Computed values

Compound, Symmetry, Case, Theory, Remark, Result, measured
rhombohedral V2O3, -, -, r2SCANh, -, calculated electronic band gap 1.40 eV, V2O3 (C2/c): band gap = 0.6 eV (at an unstated temperature)
Bi2O3, P42/nmc, -, r2SCAN, -, formation energy from the elements -1.27 eV atom⁻¹, "Bi2O3 (P21/c): formation enthalpy = -138 kcal/mol, or -1.2 eV/atom (298 K)"
CaReO4, No. 63, -, r2SCAN, -, incompressibility 148 GPa, -
Sr16Sn7WO32, No. 10, -, r2SCANh, the magnetic order is undecided, largest atomic magnetic moment 0.86 μB; saturation magnetic polarisation Js 0.03 T, -
BeIn15As15Se, No. 8, -, HSEsol, -, volume per atom 26.9 A^3/atom, -
YIr2Si2, No. 139, -, r2SCAN, -, mean formation energy of a set of vacancies 1.96 eV, -
Ca9In10Ge12O48, No. 22, -, HSE06, -, "calculated smallest direct band-gap energy Eg,dir 3.92 eV", -
CsBa4Sn4, No. 59, -, r2SCAN+rVV10, -, volume per atom 45.4 A^3/atom, -
Zn13Sb2O16F4, I-4, -, HSE06, -, "calculated smallest direct band-gap energy Eg,dir 2.77 eV; mass density 5.91 g/cm³; ΔE vs. competing phases 42 meV/atom", -
Ba2LuSi2O2S4F3, No. 123, -, "an estimate of Ce³⁺'s light (PBEsol ΔSCF and a learned potential's force constants, scaled to measurement)", -, estimated Ce³⁺ 5d→4f emission energy 2.48 eV, -
Na2Lu4Si8PN17, No. 8, -, r2SCAN, -, "calculated smallest direct band-gap energy Eg,dir 3.55 eV", -
Ba3Sr3Cu6Mn4O8S6, P1, -, r2SCAN+U, -, mass density 5.35 g/cm³; ΔE vs. competing phases 102 meV/atom; electronic DOS g(EF) 0.13 per eV per atom, -
Au3GaAl8, No. 221, H in an interstitial position, revTPSS, -, change in total magnetic moment of the cell on adding one H atom 0.00 μB, -
ScAu2, I4/mmm, -, r2SCAN, -, resistivity ρ at 300 K 10.0 micro-ohm cm, -
LiCa3AlAs2S2, No. 10, -, r2SCAN+rVV10, -, mass density 3.13 g/cm³; ΔE vs. competing phases -18 meV/atom; cohesive energy 4.38 eV atom⁻¹, -
pyrite-type SiO2, Pa-3, -, r2SCAN, -, magnetization M 0.00 μB per atom, -
ZnPSe2S, No. 2, -, HSE06, -, magnetization M 0.00 μB per atom, -
RhBiSb, P21/c, -, HSE06, -, calculated electronic band gap 0.00 eV, -
CsTeO2F, P21/c, -, r2SCAN+rVV10, -, magnetization M 0.00 μB per atom, -
KHf5Ta3Sb4S24, P312, -, r2SCAN, -, incompressibility 17 GPa, -
Mg2SnO4, Pnma, -, r2SCAN, -, volume per atom 11.6 A^3/atom, -
Ag2Mg2AlV3O12, No. 9, elements: metals, PBEsol, -, lowest energy change on exchanging the positions of two dissimilar atoms 0.05 eV, -
In5Os(BO3)6, No. 147, -, r2SCAN, -, volume per atom 10.3 A^3/atom, -
CsRb2Bi2Ta3O12, No. 166, -, r2SCAN, -, mass density 6.14 g/cm³; ΔE vs. competing phases 59 meV/atom; cohesive energy 5.64 eV atom⁻¹, -
D022 NbNi3, -, -, r2SCAN, -, shear modulus 97 GPa; elastic modulus (E) 254 GPa, -
SrY2Ga2O5S2, No. 139, -, r2SCAN+rVV10, -, incompressibility 144 GPa, -
LiAuO2, No. 131, -, r2SCAN, -, volume per atom 11.7 A^3/atom, -
CoFe5N6, C2, -, r2SCAN, -, largest atomic magnetic moment 3.08 μB; saturation magnetic polarisation Js 0.00 T; abs(P(EF)) 0.00 %, -
(112)-oriented TiRu4AlSi2 surface, No. 123, -, r2SCAN, -, work function φ 4.63 eV, -
Ag8Ru8O27, Pm, (100) surface, r2SCAN, -, specific surface energy 0.76 J/m^2, -
MnF2, P-3m1, -, r2SCAN+rVV10, the magnetic order is undecided, largest atomic magnetic moment 4.26 μB; saturation magnetic polarisation Js 1.51 T; energy advantage of parallel spin alignment over the best alternative arrangement -1 meV per magnetic atom, "MnF2 (P42/mnm): ordered moment = 5.04 μB (for Mn, the spin part alone, by magnetic x-ray diffraction)"
Co2N, Pnnm, neutral N vacancy, r2SCAN, -, vacancy-induced change in total magnetic moment 0.00 μB, -